{"compound": "D022 TiAl3", "method": "PET-MAD-S 1.6 (machine-learned potential)", "volume [Å³/atom]": 16}
{"compound": "TaNb2", "space_group": "Fd-3m", "method": "DFT (r2SCAN)", "volume [Å³/atom]": 18}
{"compound": "rock-salt SrTe", "space_group": "Fm-3m", "system": "+2.4% equibiaxial strain in (111)", "method": "DFT (PBEsol)", "volume [Å³/atom]": 37}
{"compound": "hexagonal YSi2", "method": "DFT-LDA", "volume [Å³/atom]": 18, "observed": "volume = 17.53 Å³/atom (diffraction)"}
{"compound": "Li", "space_group": "Im-3m", "method": "AM05", "volume [Å³/atom]": 20, "observed": "volume = 21.61 Å³/atom (293 K, diffraction)"}
{"compound": "AlBNP", "space_group": "P3m1", "system": "+1.6% equibiaxial strain in (0001)", "method": "PET-MAD-S 1.6 (machine-learned potential)", "volume [Å³/atom]": 12}
{"compound": "CsCl-type VRu", "method": "DFT (PBEsol)", "volume [Å³/atom]": 13, "observed": "volume = 13.50 Å³/atom (diffraction)"}
{"compound": "hexagonal diamond Si", "space_group": "P63/mmc", "system": "+1.5% uniaxial deformation along [11-20]", "method": "DFT (r2SCAN)", "volume [Å³/atom]": 20, "observed": "unstrained Si (Fd-3m): volume = 20.02 Å³/atom (298 K, diffraction)"}